Calculated properties

[PBE] LaRu4P12 in Im-3: elastic constant C33 = 291 GPa, elastic constant C44 = 103 GPa, elastic constant C66 = 103 GPa
[B3LYP] Mg2Pb in Fm-3m: elastic constant C33 = 74.7 GPa, elastic constant C44 = 31.5 GPa, elastic constant C66 = 31.5 GPa; vs experimental value: C44 30.9 GPa
[rVV10] kalininite (zinc thiochromite): elastic constant C33 = 131 GPa, elastic constant C44 = 46.2 GPa, elastic constant C66 = 46.2 GPa
[r2SCAN+D3] hauerite (manganese disulfide) in Pa3̄ (remark: D3 may have made this false): elastic constant C33 = 129 GPa, elastic constant C44 = 38.5 GPa, elastic constant C66 = 38.5 GPa
[PBEsol] rock-salt hafnium carbide in Fm3̄m: elastic constant C33 = 540 GPa, elastic constant C44 = 174 GPa, elastic constant C66 = 174 GPa; vs experimental value: C44 180 GPa (B1 NaCl, 298 K)
[HSEsol] cobalt carbonate in R3̄c: elastic constant C33 = 169 GPa, elastic constant C44 = 58.7 GPa, elastic constant C66 = 83.1 GPa
[r2SCAN] PbFCl-type barium fluorochloride: elastic constant C33 = 65.1 GPa, elastic constant C44 = 21.1 GPa, elastic constant C66 = 24.4 GPa; vs experimental value: C33 65.6 GPa (sound velocities), C44 20.4 GPa (sound velocities), C66 23.8 GPa (sound velocities)
[HSE06] lithium tetraborate in I4₁cd: elastic constant C33 = 42.2 GPa, elastic constant C44 = 58.0 GPa, elastic constant C66 = 58.8 GPa; vs experimental value: C33 55.4 GPa (tetragonal), C44 57.4 GPa, C66 46.4 GPa (tetragonal)